Within MS1, Ba$_2$GaNbO$_6$ (space group Fm-3m, cubic) is found to have a heat of formation of -2.80 eV atom⁻¹. Within LDA, Mg2SeTe (space group P3m1) is found to have a heat of formation of -1.02 eV atom⁻¹. In$_3$AlSbPAs$_2$ (space group Cm, monoclinic) was studied in HSE06, where its heat of formation equals -0.34 eV atom⁻¹. Within HSE06, Hf$_2$VSSe$_5$ (space group P3m1, trigonal) (remark: doubtful: it includes the strain energy of another functional's geometry) is found to have a heat of formation of -1.31 eV atom⁻¹. CaCd2GeSi (space group I4mm) was studied in PBEsol, where its heat of formation equals -0.23 eV atom⁻¹. Within N12, CaAc2O4 (space group I4/mmm) is found to have a heat of formation of -2.94 eV atom⁻¹. Within SevenNet-l3i5+D3(BJ) (machine-learned potential), In$_2$Ga$_2$S$_3$Se (space group R3m, rhombohedral) is found to have a heat of formation of -0.62 eV atom⁻¹. Within r2SCAN, Sc3Zn2Cd (space group P4/mmm) is found to have a heat of formation of -0.40 eV atom⁻¹. Within HSE06, FrBiCl$_6$ (space group R-3, rhombohedral) is found to have a heat of formation of -0.98 eV atom⁻¹. Within PBEsol, TiRu (space group Cmmm, orthorhombic) is found to have a heat of formation of -0.40 eV atom⁻¹. When TiRu (Pm-3m) is measured, the formation enthalpy is -154 kJ/mol (by calorimetry). Within PET-OMat-S (machine-learned potential), CuCoPd$_2$As$_2$ (space group P-4m2, tetragonal) is found to have a heat of formation of -0.19 eV atom⁻¹. Within LDA, Zr$_2$TiHfN$_4$ (space group P3m1, trigonal) is found to have a heat of formation of -2.10 eV atom⁻¹. CCl4 (space group I-42m) was studied in rVV10, where its heat of formation equals -0.32 eV atom⁻¹. WNb$_2$AlC$_2$ (space group P3m1, trigonal) was studied in r2SCAN, where its heat of formation equals -0.41 eV atom⁻¹. Within rMS-RPBEl, Ru7Al (space group Fm-3m) is found to have a heat of formation of 0.02 eV atom⁻¹. Ti2RhSi2 (space group P4/mbm) was studied in WC (remark: doubtful: it includes the strain energy of another functional's geometry), where its heat of formation equals -0.94 eV atom⁻¹. Fe$_2$CoGe (space group P4/mmm, tetragonal) was studied in r2SCAN (remark: doubtful), where its heat of formation equals -0.06 eV atom⁻¹. Within r2SCAN, Na$_2$Li$_4$AcScP$_4$ (space group C2/m, monoclinic) is found to have a heat of formation of -0.97 eV atom⁻¹. WV$_2$SiC$_4$ (space group P3m1, trigonal) was studied in PET-OMAD-S (machine-learned potential), where its heat of formation equals 0.18 eV atom⁻¹. ScRh2NiB (space group P4/mmm) was studied in MACE-MPA-0 (machine-learned potential), where its heat of formation equals -0.69 eV atom⁻¹. CsZnP (space group P-6m2, hexagonal) was studied in MACE-MPA-0+D3(BJ) (machine-learned potential), where its heat of formation equals -0.40 eV atom⁻¹. Sr$_2$Sc (space group I4/mmm, tetragonal) was studied in PBEsol, where its heat of formation equals 0.28 eV atom⁻¹. BaTaP2 (space group R-3m) was studied in HSE06, where its heat of formation equals -0.87 eV atom⁻¹. Within r2SCAN, CaAs$_2$O$_6$ (space group P-31m, trigonal) is found to have a heat of formation of -1.98 eV atom⁻¹. Zn$_8$S$_6$SeTe (space group R3m, rhombohedral) was studied in PET-OMat-S (machine-learned potential), where its heat of formation equals -0.73 eV atom⁻¹. TlNaTeBr$_4$Cl$_2$ (space group C2, monoclinic) was studied in AM05 (remark: doubtful: it includes the strain energy of another functional's geometry), where its heat of formation equals -0.85 eV atom⁻¹. Within PBEsol, Hg$_3$Zn$_2$S$_4$Te (space group R3m, rhombohedral) is found to have a heat of formation of -0.35 eV atom⁻¹. ZnSn4SeTe4 (space group I4mm) was studied in r2SCAN, where its heat of formation equals -0.25 eV atom⁻¹. Within PET-MAD-S 1.6+D3(BJ) (machine-learned potential), Mg2HgZnS4 (space group R3m) is found to have a heat of formation of -1.17 eV atom⁻¹. Sn7Si9 (space group R3m) was studied in HSE06 (remark: doubtful: it includes the strain energy of another functional's geometry), where its heat of formation equals 0.19 eV atom⁻¹. Within r²SCAN+D3(BJ)-ATM, In3Ga2AlP6 (space group C222) is found to have a heat of formation of -0.46 eV atom⁻¹. KYSe$_2$ (space group R3m, rhombohedral) was studied in TPSS (remark: doubtful: it includes the strain energy of another functional's geometry), where its heat of formation equals -1.85 eV atom⁻¹.